{"formula": "D8m pentamolybdenum trisilicide", "xc": "a learned potential, quasi-harmonic to first order, on a structure that the potential relaxed and DFT didn't", "thermal expansion along c at 300 K by a learned potential [10⁻⁶/K]": 10.4, "expt.": "linear thermal expansion coefficient 13.7 10⁻⁶/K (W5Si3 type, powder, along c, 293 to 773 K, high-temperature XRD)"}
{"formula": "HfSbTe", "sg": "Immm", "case": "(011) surface", "xc": "r2SCAN meta-GGA", "surface energy [J/m²]": 0.5}
{"formula": "Fe2NiB(111) surface", "sg": "No. 62", "xc": "r2SCAN meta-GGA", "surface energy [J/m²]": 2.4}
{"formula": "In2Ti2O7", "sg": "No. 12", "xc": "r2SCAN meta-GGA", "magnetic moment [μB per atom]": 0.0}
{"formula": "ScCo2", "sg": "Fd-3m", "case": "no spin", "xc": "r2SCAN meta-GGA", "formation energy [eV per atom]": -0.1, "expt.": "ScCo2 (Fd-3m): formation enthalpy -97.5 kJ/mol, or -0.337 eV per atom (give or take 0.022, by direct synthesis calorimetry)"}
{"formula": "Ba3IrO6", "sg": "No. 12", "xc": "r2SCAN meta-GGA", "gain of a spin spiral over the lowest collinear order [meV per magnetic atom]": 1.5, "period of the spin spiral [Å]": 20, "angle from collinear of the spiral's nearest spins that turn [°]": 73, "twist of the spin spiral [° per nm]": 177}
{"formula": "AuGa", "sg": "Pnma", "xc": "the RPA on the bulk modulus (on r2SCAN's orbitals)", "bulk modulus by the RPA [GPa]": 106.6}
{"formula": "Zr2Ni3", "sg": "Fdd2", "xc": "r2SCAN meta-GGA", "formation energy [eV per atom]": -0.4}
{"formula": "Y2ZrMoO8", "sg": "I-4", "xc": "G0W0@r2SCAN, before the exciton", "calculated band gap by G0W0, before the exciton [eV]": 4.42}
{"formula": "CuV5O12", "sg": "C2", "xc": "r2SCAN+U", "shear modulus [GPa]": 33, "Young's modulus [GPa]": 86}
{"formula": "CdAlSbS", "sg": "No. 29", "xc": "r2SCAN+rVV10", "shear modulus [GPa]": 24, "Young's modulus [GPa]": 62}
{"formula": "Fe4Pt", "sg": "No. 139", "case": "double counting: fixed, bands: r2scan, kelvin: 600", "xc": "r2SCAN+DMFT at 600 K with a fixed double counting", "magnetic ions' share of the states at the poorer edge of the gap by DMFT, taken as 0 if there is no gap or a wide band sets it [%]": 0.00, "mean lasting moment of the Fe atoms by DMFT [μB]": 2.09}
{"formula": "CoV2Se4", "sg": "C2/m", "case": "(20-1) surface", "xc": "r2SCAN meta-GGA", "surface energy [J/m²]": 0.4}
{"formula": "Hg3Bi4Sb2", "sg": "P-3m1", "xc": "HSE06 with spin-orbit coupling", "narrowing of HSE06's band gap by spin-orbit coupling [eV]": 0.00}
{"formula": "NaCaVO4", "sg": "No. 63", "xc": "r2SCAN meta-GGA", "volume [Å³ per atom]": 14, "expt.": "volume 13.80 Å³/atom (diffraction)"}
{"formula": "silver copper sulfide (AgCuS)", "sg": "No. 63", "xc": "AFQMC on the volume (with the RPA's size correction)", "bulk modulus by AFQMC [GPa]": 44.3, "volume by AFQMC [Å³ per atom]": 18.53, "correction by AFQMC to the volume [%]": 4.4, "expt.": "volume 18.00 Å³/atom (diffraction)"}
{"formula": "V3AlC2", "sg": "No. 194", "xc": "r2SCAN meta-GGA", "magnetic moment [μB per atom]": 0.0}
{"formula": "HfMoP", "sg": "No. 189", "xc": "r2SCAN+rVV10", "formation energy [eV per atom]": -1.1}
{"formula": "Pt5SiSb", "sg": "No. 123", "xc": "r2SCAN+rVV10", "shear modulus [GPa]": 34, "Young's modulus [GPa]": 97.1}
{"formula": "monoclinic Cr3Se4", "sg": "No. 12", "xc": "PBEsol+DMFT at 600 K with a fixed double counting, paramagnetic", "paramagnet's gap by DMFT [eV]": 0.0, "largest instantaneous local moment along one axis by DMFT [μB]": 3.89, "paramagnet's largest lasting local moment along one axis by DMFT [μB]": 3.72}
{"formula": "LiZn2InSe4", "sg": "I-42m", "case": "(102) surface", "xc": "r2SCAN+rVV10", "ionization energy [eV]": 6.0}
{"formula": "Fe3Ni8", "sg": "C2/m", "xc": "r2SCAN meta-GGA", "largest atomic moment [μB]": 3.12, "magnetisation [T]": 1.41, "size of the spin polarisation at Fermi level [%]": 66, "lead of parallel spins over the best other order [meV per magnetic atom]": 39}
{"formula": "ScTi2N", "sg": "No. 65", "xc": "r2SCAN meta-GGA", "shear modulus [GPa]": 74, "Young's modulus [GPa]": 186}
{"formula": "Pm4Si3", "sg": "No. 220", "xc": "r2SCAN meta-GGA", "remark": "4f moments left out", "magnetic moment [μB per atom]": 0.0}